Within LDA, HfNiGe [No. 216] is found to have a volume of 15.7 Å³ per atom. InGaN2 [R-3m] (+3% uniaxial strain along [0001]) was studied in revPBE, where its calculated smallest direct gap equals 0.649 eV. Experiment gives In0.5Ga0.5N (alloy, wurtzite, P63mc) a band gap of 1.75 eV (film, 295 K, optical absorption). Within GW (G0W0@PBE), antifluorite Be2C (uniaxially strained by -0.8% along [111]) is found to have a calculated band gap of 1.93 eV. LiPN2 [No. 122] (uniaxially strained by +1% along [100]) was studied in PBEsol on HSE06 bands + spin-orbit coupling, where its electron mobility at 300 K (mean over directions) equals 258.6 cm²/(V s), its electron mobility at 300 K (along the stress) equals 254.3 cm²/(V s) and its electron mobility at 300 K (across the stress, on average) equals 260.6 cm²/(V s).